Calculated properties

perovskite URbO3 by r2SCAN -> E_f -3.18 eV/atom; vs measured: formation enthalpy -1521 kJ/mol (298.15 K, solution calorimetry)
Ba3As2P [P-62m] by HSE06 -> magnetization M 0.00 μ_B/atom
Sc2Ta2C3 [C2/m] by r2SCAN -> V/N 13.5 Å3/atom
Ca3Sc4O9 [R3] by HSE06 -> computed band gap 5.76 eV
Al4In2O9 [P-3c1] by r2SCAN -> E_f -2.74 eV/atom
ZrGe2 [Cmcm], (010) facet by PBEsol -> surface energy σ 1.46 J/m²
CdC4HO4N3·2H2O [P21/c], (101) surface by r²SCAN+rVV10 -> surface energy σ 0.35 J/m²
Lu5Ge3 [P63/mcm] by r2SCAN -> elongation of the equilibrium crystal shape 1, flatness of the equilibrium crystal shape 1.22, percentage area of the main crystallographic form in the equilibrium habit 34 %, area-weighted mean surface energy from the Wulff construction 1.44 J/m², formation energy of a 5-nanometer particle -0.618 eV/atom, sphericity (Wulff construction) 0.97
BiSc2O2 [I4/mmm] by r2SCAN -> {001} Wulff area fraction 9 %
LuNi2Ge2 [I4/mmm], (104) surface, no spin by r2SCAN -> surface energy σ 1.30 J/m²
Mg5SeS4 [I4/mmm] by HSE06 -> computed band gap 3.52 eV
Na4CoO3 [Cc], (11-1) surface by r²SCAN+rVV10 (remark: may be polar) -> surface energy σ 0.69 J/m²
Sc3LaTe6 [P21/m] by r2SCAN -> V/N 30.5 Å3/atom
Co2FeMn [P4/mmm] by r2SCAN -> maximum on-site magnetic moment 3.25 μB, magnetization 2.33 T, modulus of the electron spin polarization P(E_F) 20 %, magnetic energy difference ΔE = E_other − E_FM (lowest-energy other order) 254 meV per magnetic atom
Sc6TeSe3 [P21/m] by r²SCAN+rVV10 -> density 4.77 g/cc, decomposition energy (negative if stable) 93 meV per atom, cohesive energy 4.90 eV/atom, DOS(E_F) 0.53 per eV per atom
SnZn2SiP4 [I-4], point defect Ag_{i} by the study of a defect in HSE06 (with r²SCAN's lattice and size correction) -> donor level below the CBM (HSE06) 0.10 eV, HSE06 defect acceptor level above the VBM 1.88 eV, HSE06 energy separation between the deepest defect level and the nearest band edge 0.10 eV
Ho5BTe4 [I4] by r2SCAN -> density 8.28 g/cc, decomposition energy (negative if stable) 38 meV per atom, DOS(E_F) 0.39 per eV per atom
Ni4YGe2 [P42/mnm], (211) facet, ISPIN = 1 by r2SCAN -> electron work function 4.19 eV
Mo5Nb [Cmmm] by r2SCAN -> average formation energy E_f for a vacancy set 3.49 eV
Pt2ZnAl [Fm-3m] by r2SCAN -> magnetization M 0.00 μ_B/atom
Ni6HfSi4 [R-3m], (10-11) facet by r2SCAN -> surface energy σ 1.88 J/m²
L12 Ru3Nb [Pm-3m] by r2SCAN -> density 11.33 g/cc, cohesive energy 6.48 eV/atom, DOS(E_F) 1.029 per eV per atom
Rh3Lu2Ge [R-3m], (21-31) facet by r2SCAN -> electron work function 3.52 eV
CdMg3Te4 [P-43m] by G0W0@r²SCAN (with r²SCAN's spin-orbit coupling added) -> computed lowest direct G₀W₀ quasiparticle gap including SOC 3.14 eV, computed energy of the minimum direct gap above E_g in G₀W₀ with SO coupling 0.00 eV